First-principles data

hashemite (BaCrO$_{4}$), geometry: r2SCAN by G0W0 from r²SCAN -> theoretical minimum direct band gap 5.10 eV [experimental value: band gap = 2.63 eV (powder, UV-visible diffuse reflectance)]
Ba2CmTiO6 [Fm-3m] by HSE -> theoretical minimum direct band gap 1.29 eV